Calculated properties

Crystal & Space group & System & Functional & Valence band maximum below the vacuum level [eV] & experiment \\
\hline
Ca2PN3 & Cmce & (001) surface, 5.6 Å film & TM & 4.04 & - \\
LiAuH2 & R-3m & (11-20) surface, 11.0 Å film & r2SCAN+D3(BJ)-ATM & 4.84 & - \\
fluorite cerium dioxide & - & (111) slab, 12.5 Å film & PBEsol & 6.32 & CeO2 (Fm-3m): ionisation energy 7.7 eV (film, (111) face, photoelectron spectroscopy) \\
MgSnO3 & R3c & (11-20) surface, 7.9 Å film & LDA & 6.84 & - \\
cesium aluminum telluride CsAlTe2 & I4/mcm, No. 140 & (100) slab, 13.5 Å film & r2SCAN & 5.39 & - \\
SiTe & C2 & sheet, 2 layers & vdW-DF-cx & 4.22 & - \\
potassium thallium selenide KTlSe3 & Cmc21, No. 36 & (110) slab, 18.0 Å film & HSE06 & 5.08 & - \\
MgZn3SeTe3 & Cm & (010) surface, 4.3 Å film & r2SCAN & 6.01 & - \\
LiAuC2 & P-6m2 & (11-20) surface, 16.9 Å film & HSE06 & 6.72 & - \\
sodium silver chloride Na2AgCl3 & Immm, No. 71 & (010) slab, 11.1 Å film & HSE06 & 6.64 & - \\
InAl2AsSb2 & Imm2, No. 44 & (100) slab, 10.8 Å film & SG4 & 4.87 & - \\
Tl2ZnSiTe4 & I-42m, No. 121 & (100) slab, 8.3 Å film & HSE06 & 5.84 & - \\